First-principles data

CdCr₂Te₄ in Fd-3m by HSE06 hybrid DFT -> Eg (HSE06) 0.38 eV
CsCoFeO₄ in I-4 by HSE06 hybrid DFT -> Eg (HSE06) 2.81 eV
LiTlAlF₆ in P-31c by HSE06 hybrid DFT -> Eg (HSE06) 1.21 eV
NiAsO₄ in P3₁21 by HSE06 hybrid DFT -> Eg (HSE06) 2.81 eV
Mo₂Be₁₀C₇ in R-3m by HSE06 hybrid DFT -> Eg (HSE06) 0.00 eV
GdCrO4 in I41/a by HSE06 hybrid DFT -> Eg (HSE06) 1.89 eV
CoRuO₄ in Cmmm by HSE06 hybrid DFT -> Eg (HSE06) 0.95 eV
Fe2O3 in C2 by HSE06 hybrid DFT -> Eg (HSE06) 2.75 eV [experiment: Fe2O3 (hematite, R-3c): band gap 2.2 eV]
CuFeS2 in I-42d by HSE06 hybrid DFT -> Eg (HSE06) 1.58 eV [experiment: band gap 0.53 eV (chalcopyrite)]
CoMn₂O₄ in I4₁/a by HSE06 hybrid DFT -> Eg (HSE06) 1.92 eV
MnFe₂O₄ in R3m by HSE06 hybrid DFT -> Eg (HSE06) 1.40 eV [experiment: MnFe2O4 (Fd-3m): optical gap 1.5 eV (nanostructure, 6 nm, diffuse reflectance)]
FeOsO4 in Cmmm by HSE06 hybrid DFT -> Eg (HSE06) 0.28 eV